{"compound": "monoclinic InSbSiSe5", "space_group": "No. 7", "method": "r2SCAN+rVV10", "formation enthalpy [eV/atom]": -0.5}
{"compound": "triclinic Bi4Co2O9", "space_group": "No. 1", "method": "r2SCAN", "volume per atom [Å³ per atom]": 16}
{"compound": "triclinic CsCe(BO3)F2", "space_group": "No. 2", "method": "r2SCAN+rVV10", "crystal density [g/cm³]": 4.28, "energy above the lowest-energy combination of other phases [meV/atom]": 114, "cohesive energy per atom [eV/atom]": 5.91}
{"compound": "hexagonal TaFeB", "space_group": "No. 189", "system": "double counting: fixed, bands: pbesol, kelvin: 600", "method": "PBEsol+DMFT at 600 K with a fixed double counting", "DMFT magnetic-ion character of the band-edge states (lesser of the two edge values, 0 if there is no gap or a broad band defines it) [%]": 0.00}
{"compound": "TlFeO(CO3)", "space_group": "P21/c", "method": "r2SCAN+U", "maximum local magnetic moment [Bohr magnetons]": 3.88, "saturation magnetisation μ_0M_s [T]": 0.00, "energy change from FM to the most stable non-FM ordering [meV per magnetic atom]": -157}
{"compound": "rhombohedral Ac2InWO3N3", "space_group": "No. 146", "method": "r2SCAN", "calculated minimum direct band gap [eV]": 3.05}
{"compound": "rhombohedral Cr(BF4)F2", "space_group": "No. 160", "method": "r2SCAN+U", "remark": "the magnetic order is undecided", "maximum local magnetic moment [Bohr magnetons]": 2.40, "saturation magnetisation μ_0M_s [T]": 0.11, "energy change from FM to the most stable non-FM ordering [meV per magnetic atom]": -5}
{"compound": "La3B2", "space_group": "P21/m", "method": "r2SCAN", "formation enthalpy [eV/atom]": -0.3}
{"compound": "rhombohedral Hf3CN", "space_group": "No. 160", "method": "r2SCAN", "bulk modulus [GPa]": 195}
{"compound": "NaLaTc2O6", "space_group": "Pmc21", "system": "(100) surface", "method": "r2SCAN", "E_surf [J/m2]": 1.4}
{"compound": "triclinic Zn2SnO3(CO3)", "space_group": "No. 1", "method": "r2SCAN+rVV10", "magnetization M [Bohr magnetons per atom]": 0.0}
{"compound": "tetragonal Li2Ni5MnO8", "space_group": "No. 91", "method": "r2SCAN+U", "magnetization M [Bohr magnetons per atom]": 0.0}
{"compound": "Li2CaC4", "space_group": "Pnma", "method": "r2SCAN", "volume per atom [Å³ per atom]": 13}
{"compound": "cubic Mg2InO4", "space_group": "No. 227", "method": "r2SCAN", "crystal density [g/cm³]": 4.62, "energy above the lowest-energy combination of other phases [meV/atom]": 228, "cohesive energy per atom [eV/atom]": 4.59, "DOS(E_F) [per eV per atom]": 0.66}
{"compound": "monoclinic In2Ta2O5", "space_group": "No. 12", "method": "r2SCAN", "formation enthalpy [eV/atom]": -2.2}
{"compound": "Cu2Sb-type MnAlGe", "system": "double counting: fixed, bands: r2scan, kelvin: 600", "method": "r2SCAN+DMFT at 600 K with a fixed double counting, paramagnetic", "E_g (DMFT, paramagnetic) [eV]": 0.0, "DMFT long-time local moment along one axis in the paramagnetic state, maximum over sites [Bohr magnetons]": 1.61, "largest instantaneous local magnetic moment along one axis from DMFT [Bohr magnetons]": 2.37, "measured": "MnAlGe (P4/nmm): band gap = 0 eV (metallic, no gap)"}
{"compound": "trigonal Ir4Si3", "space_group": "No. 164", "method": "r2SCAN", "crystal density [g/cm³]": 13.72, "energy above the lowest-energy combination of other phases [meV/atom]": 100, "cohesive energy per atom [eV/atom]": 6.67, "DOS(E_F) [per eV per atom]": 0.31}
{"compound": "(210)-oriented cubic La4Sb3As surface", "space_group": "No. 221", "method": "r2SCAN+rVV10", "E_surf [J/m2]": 1.0}
{"compound": "Mg3W5Ag2", "space_group": "P4/nmm", "method": "r2SCAN", "volume per atom [Å³ per atom]": 17}
{"compound": "orthorhombic Pd5C3Bi", "space_group": "No. 38", "method": "r2SCAN", "volume per atom [Å³ per atom]": 14}
{"compound": "BaZnTi2N4", "space_group": "P4/nmm", "method": "r2SCAN+rVV10", "crystal density [g/cm³]": 5.32, "energy above the lowest-energy combination of other phases [meV/atom]": 30, "cohesive energy per atom [eV/atom]": 5.44}
{"compound": "YAg", "space_group": "Cmcm", "method": "r2SCAN", "crystal density [g/cm³]": 6.63, "cohesive energy per atom [eV/atom]": 3.79, "DOS(E_F) [per eV per atom]": 0.883}
{"compound": "Cu2Au5Al", "space_group": "Pbam", "system": "(201) surface", "method": "r2SCAN", "workfunction [eV]": 5.0}
{"compound": "Li2MgAs2", "space_group": "C2/m", "system": "start: HSE06", "method": "G0W0@HSE06 with spin-orbit coupling", "classification margin from one-shot GW [eV]": 0.24, "signed inversion gap at the G0W0 level (negative when bands are inverted) [eV]": 0.24}
{"compound": "InS", "space_group": "Pnnm", "method": "HSE06", "calculated VBM–CBM gap [eV]": 2.2, "measured": "band gap = 1.9 eV (single crystal, 300 K, optical measurements)"}
{"compound": "orthorhombic CuFeO2", "space_group": "No. 38", "method": "r2SCAN+U, by a search for non-collinear orders", "M_tot (noncollinear) [μB per formula unit]": 0.00}
{"compound": "perovskite BiInO3", "space_group": "No. 33", "method": "r2SCAN", "volume per atom [Å³ per atom]": 14, "measured": "volume = 13.99 Å³/atom (diffraction)"}
{"compound": "orthorhombic K3RuNb2O6(BO3)2", "space_group": "No. 46", "method": "r2SCAN", "maximum local magnetic moment [Bohr magnetons]": 1.40, "saturation magnetisation μ_0M_s [T]": 0.00, "energy change from FM to the most stable non-FM ordering [meV per magnetic atom]": -70}
{"compound": "tetragonal CaMn3O4", "space_group": "No. 121", "method": "r2SCAN", "volume per atom [Å³ per atom]": 14}
{"compound": "trigonal InGeSb", "space_group": "No. 156", "method": "r2SCAN+rVV10", "magnetization M [Bohr magnetons per atom]": 0.0}
{"compound": "triclinic CoPd7S2", "space_group": "No. 1", "system": "double counting: fixed, bands: pbesol, kelvin: 600", "method": "PBEsol+DMFT at 600 K with a fixed double counting", "DMFT magnetic-ion character of the band-edge states (lesser of the two edge values, 0 if there is no gap or a broad band defines it) [%]": 0.00}
{"compound": "rhombohedral Ni4FeGeO8", "space_group": "No. 160", "method": "r2SCAN+U", "magnetization M [Bohr magnetons per atom]": 0.1}